First-principles data

crystal & symmetry & system & measured & functional & remark & result \\
\hline
β-CuI & No. 186 & - & CuI (F-43m): highest zone-centre phonon 133 cm⁻¹ (single crystal, 80 K, Raman) & PET-OMAD-S (machine-learned potential) & without LO-TO splitting & highest optical phonon frequency at Γ 156 1/cm \\
Hf2TiCN2 & P-3m1 & - & - & DFT-PBEsol & - & compression modulus 270 GPa \\
fcc Ir & Fm-3m & - & resistivity 4.71 μΩ cm (wrought metal) & DFT-r2SCAN & - & resistivity ρ at 300 K 4.7 uOhm cm \\
trigonal AlBPSb & No. 156 & - & - & DFT-PBEsol & - & unit-cell parameter a 3.749 Å; cell parameter along the c axis 6.334 Å; D$_{calc}$ 4.105 g/cm³; mean nearest-neighbour distance 2.154 Å; shortest B–neighbor distance in the first coordination shell 1.988 Å; largest B–ligand distance in the first coordination shell 1.988 Å \\
trigonal BaAlGeH & No. 156 & - & highest zone-centre phonon 1250 cm⁻¹ (powder, infrared and inelastic neutron scattering) & DFT-PBEsol & without LO-TO splitting & highest optical phonon frequency at Γ 1244 1/cm \\
hexagonal Be & No. 194 & ε$_{biax}$ = +0.75% in the (10-10) plane & - & MACE-MPA-0 (machine-learned potential) & - & strain-induced change in total energy 0.988 meV per atom; average in-plane normal stress (+ tensile, − compressive) 2.651 GPa \\
B2 MgLa & - & -2% axial strain in the [001] direction & - & DFT-r2SCAN & without LO-TO splitting & highest optical phonon frequency at Γ 202 1/cm \\
trigonal HfZrCN & No. 156 & - & - & DFT-PBEsol & - & cell volume per atom 12.1 Å³ per atom \\